Calculated properties

PBEsol predicts that CdZn$_{4}$S$_{2}$Se$_{3}$ [I$\bar{4}$m2] has a lattice parameter a of 3.955 Å, a unit-cell parameter c of 28.28 Å, a volumetric mass density of 5.066 g/cm³ and a mean nearest-neighbor separation of 2.401 Å.
PET-OMat-S (machine-learned potential) predicts that SiCP$_{2}$ [P1] has an energy per atom referenced to the Pmn21 atomic arrangement of -171.5 meV/atom.
OFR2 gives InAl$_{3}$P$_{4}$ [Amm2] (-1% (100) biaxial strain) an atomic volume of 21.3 A^3/atom.
AM05 predicts that Ba$_{3}$FeSn$_{2}$O$_{9}$ [P$\bar{3}$m1] (at 10 GPa) has an atomic volume of 12.8 A^3/atom.
rev-vdW-DF2 gives Ge2Ga2Te5 [P-3m1] a heat of formation of -0.14 eV per atom.
HSE06 predicts that rutile stannic oxide [P4$_{2}$/mnm] (strained +0.75% in shear between [110] and [001]) (remark: doubtful: two programs disagree under PBEsol) has a computed minimum direct energy gap of 2.901 eV. As measured, unstrained SnO2 (rutile, P42/mnm) has a band gap of 3.59 eV.
OFR2 predicts that Ta$_{2}$Nb$_{3}$Hg [Cmmm] has a heat of formation of 0.08 eV per atom.
WC gives ScPt$_{2}$Cd [P4/mmm] (at 20 GPa) a density of states within about 0.2 eV of the Fermi energy of 0.256 states/eV per atom and an average v$_{F}$ of 8.067 10⁵ m/s.
PET-MAD-S 1.6 (machine-learned potential) predicts that Mg5BeNiS8 [Immm] has a lowest zone-centre optic mode frequency (negative when imaginary) of -217.2 cm-1.
MS-PBEl gives TaRu3O8 [C2/m] (at 5 GPa) an atomic volume of 10.8 A^3/atom.
r2SCAN predicts that GaAl$_{4}$N$_{2}$P$_{3}$ [I$\bar{4}$m2] (uniaxial [001] strain of +1%, laterally clamped) has a strain energy per atom of 0.706 meV/atom and a σ$_{uniaxial}$ (tensile > 0) of 1.509 GPa.
DD-r2SCANH predicts that PbH4 [C2/c] has a computed band gap of 6.81 eV.
LDA predicts that β-O [R-3m] (-1% biaxial strain in the (0001) plane) has an atomic volume of 14.1 A^3/atom.
PET-OMat-S (machine-learned potential) gives Nd$_{2}$MnReSn$_{2}$ [P$\bar{4}$m2] a lowest zone-centre optic mode frequency (negative when imaginary) of 46.99 cm-1.
vdW-DF-cx predicts that Sc4PtNi2Sn [R-3m] has a density of states within about 0.2 eV of the Fermi energy of 0.718 states/eV per atom.
SevenNet-0 (machine-learned potential) gives Zr$_{6}$PdBi$_{2}$ [P$\bar{6}$2m] a bulk modulus B of 96 GPa.
HISS predicts that ZrNiAl-type GdPdAl has a density of states within about 0.2 eV of the Fermi energy of 0.523 states/eV per atom, a DOS spin polarization near E$_{F}$ of 6.62 % and a largest single-site spin moment (m$_{max}$) of 7.175 Bohr magnetons.
PBEsol gives Mn$_{3}$Fe$_{2}$Ni$_{2}$ [Imm2] (at 15 GPa) (remark: doubtful) a first-shell Ni bond distance (max.) of 2.433 Å and a volume change of -6.850 %.
r2SCAN gives BaIn4P2 [C2/m] a ⟨d$_{NN}$⟩ (P site, 5-fold coordination) of 2.790 Å.
HSE06+D3 predicts that C$_{3}$I$_{3}$N$_{3}$ [R$\bar{3}$c] (at 1.5 GPa) (remark: doubtful) has a hole effective mass (harmonic mean over directions) of 2.669 m0.
LAK predicts that Cu4Al [P213] (remark: doubtful) has a density of states within about 0.4 eV of the Fermi energy of 0.281 states/eV per atom.
PET-OMat-S (machine-learned potential) gives ScTiCu [P4/nmm] an elastic tensor component C$_{44}$ of 54.37 GPa, a Poisson's ratio (Voigt–Reuss–Hill average) of 0.300, a v$_{L}$ (polycrystal) of 5.457 km s⁻¹, a v$_{t}$ (polycrystal) of 2.919 km s⁻¹ and an elastic Debye temperature θ$_{D}$ of 374.0 K.
PBEsol predicts that PtPd$_{7}$ [Cmmm] (+1.5% [001] uniaxial strain) has an atomic volume of 14.6 A^3/atom.
r2SCAN+rVV10 predicts that MgNi2Ga [P4/mmm] has a density of states within about 0.4 eV of the Fermi energy of 0.506 states/eV per atom.
PBEsol gives SrLaGa$_{8}$ [C2/m] (+1% (001) biaxial strain) a density of states within about 0.2 eV of the Fermi energy of 0.328 states/eV per atom, a strain energy per atom of 1.251 meV/atom and a direction-averaged in-plane stress σ$_{ip}$ (positive for tension) of 0.815 GPa.
PBEsol gives Ag$_{2}$FeCuSb$_{2}$O$_{8}$ [P$\bar{4}$] (remark: without LO-TO splitting) a maximum zone-center phonon frequency (no LO-TO splitting) of 660 cm-1.
PET-OMat-S+D3(BJ) (machine-learned potential) predicts that HfSe2 [R-3m] has a modulus of rigidity (Hill average) of 13.29 GPa, an E$_{Hill}$ of 34.36 GPa, an elastic tensor component C$_{11}$ of 113.2 GPa, an elastic tensor component C$_{12}$ of 27.04 GPa, an elastic tensor component C$_{13}$ of 5.99 GPa and an elastic tensor component C$_{33}$ of 22.20 GPa.
PET-OMat-S (machine-learned potential) gives Zr$_{3}$As [I$\bar{4}$] a lowest zone-centre optic mode frequency (negative when imaginary) of 83.43 cm-1.
WC gives TaPt$_{3}$ [Pm$\bar{3}$m] an atomic volume of 15.6 A^3/atom. Experiment gives TaPt3 (Pmmn) a volume of 15.39 Å³/atom (diffraction).
MACE-MPA-0 (machine-learned potential) gives Hf5Zn [P4/mmm] an atomic volume of 20.9 A^3/atom.
r2SCAN-L gives Ti$_{3}$Co$_{7}$ [C2/m] (at 10 GPa) a density of states within about 0.2 eV of the Fermi energy of 0.938 states/eV per atom.
r2SCAN+D3(BJ) gives C$_{10}$H$_{4}$Cl$_{5}$NO$_{2}$S [P$\bar{1}$] (-1% [001] uniaxial strain) a lattice parameter a of 6.652 Å, a unit cell dimension b of 10.61 Å, a unit-cell parameter c of 10.60 Å, a volumetric mass density of 1.828 g/cm³, a mean nearest-neighbor separation of 1.343 Å and a min. S–1NN distance of 1.733 Å. Measurements on C10H4Cl5NO2S (P-1) find a = 6.65, b = 10.787, c = 10.857 Å (single crystal, 293.5 K, single-crystal X-ray diffraction, on the paper's own axes).